DFT results

Formula; Symmetry; Case; Method; Mean atomic volume [Å3/atom]; experiment
monoclinic LiZr3O6; Cm; -; MACE-MPA-0 (machine-learned potential); 13; -
tetragonal ordered Sn0.5Ge0.5O2; I-4; -; HSE06; 20; -
rhombohedral ordered Pd4Ga3Sn0.5Ge0.5; R3; (0001) in-plane biaxial strain of +0.5%; BEEF-vdW; 16; -
Ca3SiO; Imma; -1% uniaxial strain along [010]; r2SCAN; 21; unstrained Ca3SiO (Pnma): volume = 20.98 Å³/atom (diffraction)